First-principles data

Compound	Space group	System	Theory	Remark	Result	measured
MgZn₅S₃Te₃	P3m1	-	r2SCAN	-	volume 24.6 Å³ per atom	-
ZrVCu₂Ga₄	P4mm	-	PBEsol	-	density of states within about 0.2 eV of the Fermi level 0.537 states/eV per atom	-
Cs2WO3	P-62c	-	evGW@r2SCAN	-	calculated band gap 5.45 eV	-
Ir₄MgZnAl₂	I4/mmm	-	r2SCAN	-	volume 13.7 Å³ per atom	-
UIrPb₂	Immm	-	MS1	-	calculated band gap 0.00 eV	-
C10H2CuF12O4	P-1	at 1 GPa	DD-r2SCANH	-	magnetic moment 0.03 μB per atom	-
Ca5In4Sn	P4/mmm	-	LDA	doubtful: it includes the strain energy of another functional's geometry	formation energy -0.57 eV per atom	-
NiAs-type MgS	P6₃/mmc	-	r2SCAN	-	bulk modulus 81 GPa	MgS (Fm-3m): bulk modulus = 78.9 GPa (powder, high-pressure equation of state)